{"compound": "C4H8N3O4P", "space_group": "P1", "method": "B3PW91", "computed direct band gap [eV]": 5.058}
{"compound": "Ir2CuAl", "space_group": "P4/mmm", "method": "PET-OMat-S (machine-learned potential)", "volume per atom [A^3/atom]": 13}
{"compound": "Cu3P2", "space_group": "P42/nmc", "method": "MACE-MPA-0 (machine-learned potential)", "remark": "without LO-TO splitting", "ω_max(Γ) [1/cm]": 336}
{"compound": "V4AuAlSi2", "space_group": "P-6m2", "method": "DFT (LDA)", "density of states N(E) averaged over approximately EF ± 0.2 eV [states/eV per atom]": 0.759}
{"compound": "WCoPt2", "space_group": "P4/mmm", "method": "PET-OMat-S (machine-learned potential)", "remark": "not the ground state", "volume per atom [A^3/atom]": 14}
{"compound": "UCd2O5", "space_group": "C2/c", "method": "TASK", "computed direct band gap [eV]": 2.452}
{"compound": "K2NiF4-type Ba2SnO4", "system": "-1% axial strain in the [110] direction", "method": "PET-OMAD-S (machine-learned potential)", "E_strain [meV/atom]": 0.751, "σ (uniaxial, tension positive) [GPa]": -1.493}
{"compound": "Ag7Cu", "space_group": "R-3m", "system": "-3% equibiaxial strain in (0001), other strain components zero", "method": "DFT-r2SCAN", "remark": "doubtful", "E_strain [meV/atom]": 26.49}
{"compound": "Br3F", "space_group": "Cmc21", "system": "P = 2 GPa", "method": "sX-LDA", "computed direct band gap [eV]": 2.639, "directional harmonic mean hole mass ⟨1/mh*⟩⁻¹ [m_0]": 1.871}
{"compound": "Pt5Cu", "space_group": "P-6m2", "method": "DFT-HSE06", "computed E_gap [eV]": 0.0}
{"compound": "CdIn2O4", "space_group": "R3m", "experiment": "CdIn2O4 (Fd-3m): volume = 13.75 Å³/atom (diffraction)", "method": "SevenNet-0 (machine-learned potential)", "volume per atom [A^3/atom]": 14}
{"compound": "C2H6Cd", "space_group": "P21/c", "system": "P = 0.5 GPa", "method": "HSE06+D3", "maximum first-shell bond length around cadmium [angstrom]": 2.133, "volumetric strain [%]": -5.631}